Fe₆AlGe [No. 123] by PET-OMat-S (machine-learned potential) (remark: without LO-TO splitting) => highest zone-center phonon 340 cm-1
Si₁₁C [No. 156] by GGA-PBEsol (remark: without LO-TO splitting) => highest zone-center phonon 708 cm-1
rock-salt chromium monocarbide by PET-OMat-S (machine-learned potential) (remark: without LO-TO splitting) => highest zone-center phonon 419 cm-1
PtAg3 [Pm-3m], +2% uniaxial strain along [001], other dimensions held by EAM (force field) (remark: without LO-TO splitting) => highest zone-center phonon 185 cm-1
orthorhombic silicon disulfide, -1.5% uniaxial strain along [100] by rVV10 (remark: without LO-TO splitting) => highest zone-center phonon 589 cm-1 [observed: unstrained SiS2 (bulk chain structure of edge-sharing tetrahedra, Ibam): highest zone-centre phonon = 630 cm⁻¹ (Raman)]
YKSe₂ [No. 164] by r²SCAN (remark: without LO-TO splitting) => highest zone-center phonon 221 cm-1
Cd₂Hg₂ZnS₅ [No. 160], +1.5% biaxial strain in the (0001) plane, other dimensions held by HSE (remark: without LO-TO splitting) => highest zone-center phonon 312 cm-1
Ca₂SbH [No. 129] by GGA-PBEsol (remark: without LO-TO splitting) => highest zone-center phonon 974 cm-1